crystal, space group, system, measured, functional, remark, result
Ge3Si, P6_3mc, -, -, GFN1-xTB (tight binding), -, lowest zone-center optical phonon frequency (negative if imaginary) 43.49 cm^-1
GaP, -, -, "band gap 2.26 eV (zinc blende, indirect)", GW (G0W0 from PBE), -, calculated band gap Eg 2.10 eV
WReS3Se, P3m1, -, -, PBE+D3(BJ), -, "ρ_calc 8.422 g/cc; mean nearest-neighbour (NN) spacing 2.420 Å; lattice parameter a 3.211 Å; c 12.04 Å; ⟨dNN⟩ (W site, 6-fold coordination) 2.472 Å"
WMoS4, Pmma, at 3 GPa, -, r2SCAN+rVV10, -, average electron effective mass 0.58 m₀
Cd3ZnTe2Se2, Pm, -1.5% biaxial strain in the (001) plane, -, PBE+D4, -, calculated lowest direct bandgap 0.368 eV
kalsilite (KAlSiO4), P6_3, "-3% biaxial strain in the (11-20) plane, other dimensions held", -, optB88-vdW, doubtful, direction-averaged hole mass mh (harmonic mean) 2.038 m₀
Li2TaNbO6, R3, -, -, DFT (PBEsol), -, direction-averaged hole mass mh (harmonic mean) 2.075 m₀
Mg, C2/m, -, "Mg (P63/mmc): shear modulus 17 GPa (298 K, annealed), Poisson's ratio 0.28 (polycrystal, 293 K), longitudinal speed of sound 5.74 km/s, transverse speed of sound 3.05 km/s (mean value); Mg (hcp, P63/mmc): Young's modulus 44 GPa", EAM (force field), -, polycrystalline shear modulus in the Voigt-Reuss-Hill approximation 18.62 GPa; VRH Young's modulus 47.87 GPa; energy difference ΔE with respect to the P63/mmc phase -2.05 meV/atom; Poisson's ratio (Voigt–Reuss–Hill average) 0.285; polycrystalline P-wave velocity 5.912 km/s; shear sound speed (polycrystalline) 3.240 km/s
L10 CoNi, P4/mmm, -, "CoNi (alloy, Fm-3m): ordered moment 1.8 μB (for Co, neutron diffuse scattering)", r2SCAN meta-GGA, -, density of electronic states g(E) within roughly 0.2 eV on either side of the Fermi level 0.716 states/eV per atom; Fermi velocity averaged over the Fermi surface 4.379 10⁵ m/s; spin polarisation of the electronic states near the Fermi level -62.14 %; highest spin magnetic moment among all atomic sites 1.916 μ_B
cubic K3Bi, -, +1% uniaxial strain along [110], unstrained K3Bi (P63/mmc): volume 45.17 Å³/atom (diffraction), r2SCAN meta-GGA, -, V/N 40.0 A^3/atom
Ag2CO3, P63/mmc, -, -, mBJ, doubtful, direction-averaged hole mass mh (harmonic mean) 1.927 m₀
PrVB2, Pnma, -, -, DFT (PBE), -, V/N 15.5 A^3/atom
Ba2Mg3MnCd4, P4/nmm, -, -, DFT (PBE), -, ΔEf -0.11 eV/atom
CuFeMnO4, Cmcm, -, -, PBE+U, -, ΔEf -1.45 eV/atom
Sc2AlGaSiO8, Cm, -1% biaxial strain in the (010) plane, -, DFT (PBEsol), doubtful, direction-averaged hole mass mh (harmonic mean) 2.339 m₀
Li2PbSi, P6_3/mmc, -, -, revPBE, doubtful, density of electronic states g(E) within roughly 0.2 eV on either side of the Fermi level 0.362 states/eV per atom
W2N, P4_2/mnm, on the lattice of Ti2N, -, revPBE, -, density of electronic states g(E) within roughly 0.2 eV on either side of the Fermi level 0.557 states/eV per atom
HfTi2Ta3N6, Pmm2, -, -, DFT (PBE), -, lattice parameter a 3.104 Å; lattice parameter b 4.378 Å; c 9.349 Å; ρ_calc 11.78 g/cc; mean nearest-neighbour (NN) spacing 2.174 Å; minimum distance from Ti to its nearest neighbors 2.137 Å
Na6Cr2O8BrCl, P4mm, on the lattice of Ag6Cr2O8BrCl, -, DFT (PBE), -, calculated band gap Eg 2.73 eV
TaWMoN3, Amm2, -, -, r2SCAN meta-GGA, -, V/N 10.4 A^3/atom
InSc2Al3N6, Amm2, -, -, DFT (PBEsol), -, average electron effective mass 0.44 m₀
Fe2SSe, -, "two-dimensional crystal, +1.5% uniaxial strain along a shortest lattice vector", -, PET-OMat-S+D3(BJ) (machine-learned potential), -, strain-induced change in total energy 0.877 meV/atom; uniaxial membrane stress (negative in compression) 0.622 N/m
TiMnO4, Cmmm, -, -, LAK, doubtful: it includes the strain energy of another functional's geometry, ΔEf -2.75 eV/atom
Mg3Zn5O8, Pm, +2% uniaxial strain along [001], -, r2SCAN meta-GGA, -, average electron effective mass 0.28 m₀
NbSnS4, P-6m2, -, -, rev-vdW-DF2, -, density of electronic states g(E) within roughly 0.2 eV on either side of the Fermi level 0.573 states/eV per atom
Zr3SiO8, P-43m, +1.2% uniaxial strain along [110], -, DFT (PBEsol), doubtful, direction-averaged hole mass mh (harmonic mean) 2.754 m₀
wurtzite InP, P63mc, -, InP (F-43m): bulk modulus 72.47 GPa, DFT (PBE), -, bulk modulus B0 60 GPa
CoNiSi4, R-3m, -, -, DFT (PBEsol), -, density of electronic states g(E) within roughly 0.2 eV on either side of the Fermi level 0.181 states/eV per atom
Sn4S7Se, R3m, -, -, rSCAN, -, calculated band gap Eg 1.20 eV
CuCd2ZnO4, Amm2, -, -, DFT (PBEsol), -, "ρ_calc 6.604 g/cc; mean nearest-neighbour (NN) spacing 2.022 Å; lattice parameter a 3.648 Å; lattice parameter b 7.260 Å; c 7.931 Å; ⟨dNN⟩ (Cu site, 4-fold coordination) 1.961 Å"
Sn3Sb4, P6_3/m, -, -, DFT (PBE), without LO-TO splitting, highest-frequency Γ mode without LO–TO splitting 165 cm^-1
Ru, -, -, -, r2SCAN meta-GGA, -, density of electronic states g(E) within roughly 0.2 eV on either side of the Fermi level 0.786 states/eV per atom; Fermi velocity averaged over the Fermi surface 6.682 10⁵ m/s